Computed values

Ni3CuAl4 (space group R-3m), -1% biaxial strain in the (0001) plane; SevenNet-l3i5 (machine-learned potential); strain energy 2.218 meV atom⁻¹; mean in-plane stress (negative in compression) -2.951 GPa
Cu5NiSn2 (space group Amm2), -2% biaxial strain parallel to (010); MS2; theoretical E_g 0.00 eV
MoPt2 (space group Immm); PBE; DOS within ~0.2 eV of E_F 0.595 states/eV per atom; average electron speed at the Fermi level 5.426 10⁵ m/s
In4Al2As3Sb3 (space group C2); MACE-MPA-0 (machine-learned potential); lowest ω_opt(Γ) (< 0 if imaginary) 46.53 cm⁻¹
TiMoN2 (space group P-6m2); TPSS; enthalpy of formation -0.91 eV/atom
Sn2S2SeTe (space group P3m1); PBE+D3(BJ); crystal density 5.726 g/cm³; mean distance to the closest neighbouring atom 2.753 angstrom; a-axis length 3.763 angstrom; c-axis lattice parameter 12.02 angstrom; average nearest-neighbor distance at the 6-coordinate Sn site 2.853 angstrom
IrRh2Sn (space group I4/mmm), +2.4% [001] uniaxial strain; r²SCAN; volume per atom 15.4 Å³ per atom
Cd2SSe (space group R3m); PBEsol; volume per atom 26.5 Å³ per atom
Hf2ZrNb2N5 (space group R-3m), -1% biaxial strain in the (0001) plane; PBE; volume per atom 11.3 Å³ per atom
GaCdInO4 (space group R3m), at 7.5 GPa; PBEsol; lowest ω_opt(Γ) (< 0 if imaginary) 58.95 cm⁻¹
Ge3SiO8 (space group Cmmm), +2% biaxial strain in the (001) plane; rigid-ion Morse (force field); volume per atom 9.4 Å³ per atom
GaAlN2 (space group P3m1), (0001) biaxial strain, ε_∥ = -2.4%, ε_⊥ = 0; r²SCAN; theoretical direct gap E_g,dir 3.629 eV
MgGeN2 (space group P3m1); PET-OMat-S+D3(BJ) (machine-learned potential); volume per atom 12.0 Å³ per atom
PtPdGeSi (space group Cm); PET-OMAD-S (machine-learned potential); isotropic shear modulus μ (Hill approximation) 56.32 GPa; VRH Young's modulus 151.2 GPa; frequency of the highest optical mode at Γ in the computed cell 379.4 cm⁻¹; configurational energy (Pm ordering taken as zero) -4.960 meV atom⁻¹
BaNi2PAs (space group P4mm), ferromagnetic order; PBE; enthalpy of formation -0.64 eV/atom
In5P2As2Sb (space group I-4m2); PBE; volume per atom 29.8 Å³ per atom
MnFe2CoGe2 (space group P3m1); LAK; total magnetic moment per atom 1.33 μB per atom
Sn5C4Ge (space group R3m); AM05; volume per atom 18.6 Å³ per atom
TaMo2 (space group P-3m1); PBE; theoretical E_g 0.00 eV
magnesium orthotitanate (space group P4122), -4.5% biaxial strain parallel to (001); LDA; a-axis length 5.653 angstrom; c-axis lattice parameter 8.726 angstrom; crystal density 3.822 g/cm³; mean distance to the closest neighbouring atom 1.907 angstrom; smallest first-neighbour distance of oxygen 1.856 angstrom; largest O–ligand distance in the first coordination shell 2.086 angstrom [experimental value: unstrained Mg2TiO4 (P4322): a = 5.975, c = 8.414 Å (powder diffraction); unstrained Mg2TiO4 (tetragonal, P4122): density = 3.52 g/cm³]
Ti2PtCu (space group P4/mmm); PBE; volume per atom 15.2 Å³ per atom
WSSe (space group P-3m1), +2% [11-20] uniaxial strain; SevenNet-0+D3(BJ) (machine-learned potential); volume per atom 19.0 Å³ per atom
HfZrTi2N4 (space group Pmmm), +1.2% biaxial strain in the (100) plane; SevenNet-l3i5 (machine-learned potential); volume per atom 11.1 Å³ per atom
CoZnO2 (space group P3m1), P3m1 configuration, 33% heteroatomic pairs; MACE-MPA-0 (machine-learned potential); volume per atom 12.4 Å³ per atom
Ge2SSe, sheet, under an in-plane biaxial strain of +4%; PBEsol (remark: without LO-TO splitting); highest Γ-point phonon frequency 323 cm⁻¹
Sn2SbCl (space group P-6m2); r²SCAN; C44 13.59 GPa; Poisson's ratio (Voigt–Reuss–Hill average) 0.349; longitudinal acoustic velocity (polycrystalline average) 3.194 km s⁻¹; polycrystalline transverse sound velocity 1.539 km s⁻¹; Θ_D (elastic) 164.7 K
Ga3AlN4 (space group Pm); LDA; CBM effective mass 0.22 m0
PdNi3Ge2Si2 (space group Pm), +2% biaxial strain parallel to (001); PBE; DOS within ~0.2 eV of E_F 0.298 states/eV per atom; strain energy 6.017 meV atom⁻¹; mean in-plane stress (negative in compression) 3.620 GPa
Fe2CoPt (space group Pmm2); PBE; total magnetic moment per atom 1.96 μB per atom
SrZnF4 (space group Cmc21), constrained to the BaZnF4 lattice; r²SCAN; CBM effective mass 0.53 m0
zirconium titanate (space group Cm), -0.8% [010] uniaxial strain; LDA (remark: doubtful); CBM effective mass 3.44 m0
rhombohedral nickel trifluoride (space group R-3c); r²SCAN; theoretical E_g 0.00 eV